DFT results

- L10 NiCu (space group P4/mmm): LDA (remark: doubtful) average DOS within approximately ±0.2 eV of the Fermi level 1.083 states/eV per atom
- aluminium nitride, carbon-for-nitrogen substitution (C_N), 12.5% C-doped: TPSS total spin moment per cell 1 μB, largest atomic spin magnetic moment 0.392 μB
- magnesia (110) (space group F4̄3m), 8.2 Å thick: PBEsol (remark: doubtful: it includes the strain energy of another functional's geometry) surface energy 1.38 J/m²; vs experiment: MgO (Fm-3m): surface energy 1.2 J/m² (experimental)
- SrPdZnSi2 (space group I-4m2), (100) surface, 4.3 Å film: PBE average DOS within approximately ±0.2 eV of the Fermi level 0.450 states/eV per atom
- Ge₃N₄O₂Si (space group P1), neutral nitrogen-site vacancy (V_N) (site 1 of 4), supercell of 30 atoms: r²SCAN computed max. energy gap near EF 1.535 eV
- thortveitite-type magnesium diarsenate: PBE unit-cell edge length a 6.647 Å, b lattice parameter 8.656 Å, c-axis lattice parameter 4.830 Å; vs experiment: a = 6.567, b = 8.524, c = 4.739 Å (X-ray diffraction, on the paper's own axes)
- NiS (space group Fm-3m), (001) surface, 11.6 Å film: PBE work function 5.11 eV
- Cs₄I₁₂PbSn₃ (space group Pm): revPBE (remark: doubtful: it includes the strain energy of another functional's geometry) energy of mixing ΔE_mix (reference states: CsPbI₃ and CsSnI₃, both in space group Pnma) 0.104 meV atom⁻¹
- CoFeNi (100) (space group I4mm), 5.0 Å thick: SevenNet-0 (machine-learned potential) surface energy 2.00 J/m²
- magnesium metal (space group Fm3̄m), lithium substitutional (Li_Mg), 1 out of 27: PET-OMAD-S (machine-learned potential) substitution energy E_sub -0.12 eV
- CoNiPd (112̄0) (space group P3m1), 7.8 Å thick: PBE average DOS within approximately ±0.2 eV of the Fermi level 1.195 states/eV per atom, spin polarisation near the Fermi level -73.06 %, largest atomic spin magnetic moment 1.984 μB
- In₄S₂SeTe (space group Cm), two-dimensional (2D) nanosheet, layer count 3: PBE+D3(BJ) avg. NN distance rNN 2.596 Å, vertical height h between the lowest and highest atoms 22.44 Å, mean interlayer spacing ⟨d⟩ 8.404 Å
- InAs (space group I-4m2), under -1% of biaxial strain in the (001) plane: PBE unit-cell edge length a 4.322 Å, c-axis lattice parameter 6.272 Å
- Al₂CuNi (110) (space group P4/mmm), 4.1 Å thick: PBE avg. NN distance rNN 2.487 Å, distance between the top and bottom atomic planes of the slab 2.214 Å, shortest interatomic distance d_min 2.456 Å
- chalcopyrite BeSnAs2 (space group I-42d), (110) surface, 15.8 Å film: RPBE computed bandgap 0.42 eV
- B2 MgY (110), 16.1 Å thick: PBEsol work function 3.63 eV
- TiP (space group P63/mmc), (11-20) surface, 3.5 Å film: PBEsol computed bandgap 0.00 eV
- AlCu₂InSe₄ (space group P3̄m1), neutral indium-site vacancy (V_In), supercell of 32 atoms: PBEsol (remark: doubtful) total spin moment per cell 0.000 μB, largest atomic spin magnetic moment 0.000 μB
- AlGaN₂ (space group P3m1), oxygen-for-nitrogen substitution (O_N) (next to 1 Al and 3 Ga), +0.5% equibiaxial strain parallel to (0001), O doping level 12.5%: PBEsol unit-cell edge length a 3.162 Å, c-axis lattice parameter 5.155 Å, average bond length at the dopant site (4 nearest neighbors) 1.981 Å, change in average atomic volume 1.414 %
- SSb₂SeTe (space group P2/m): PBE+D3(BJ) volume per atom 27.1 A^3/atom
- Cu6SnGe (space group Pmm2), neutral Sn vacancy, 32-atom cell, from the pure elements: PBEsol E_form 1.68 eV
- Ga₃In₃LaLi (space group P4̄m2): PET-OMat-S (machine-learned potential) energy of mixing ΔE_mix (reference states: LiLaIn₆ and LiLaGa₆, both in space group P4/mmm) 22.6 meV atom⁻¹
- GeSi₇ (space group Amm2), neutral silicon-site vacancy (V_Si) (site 1 of 5), supercell of 32 atoms: PBEsol computed gap between the highest occupied and lowest unoccupied levels 0.000 eV
- Al₂Ge₂SrZr (space group Imm2): BLYP average DOS within approximately ±0.2 eV of the Fermi level 0.272 states/eV per atom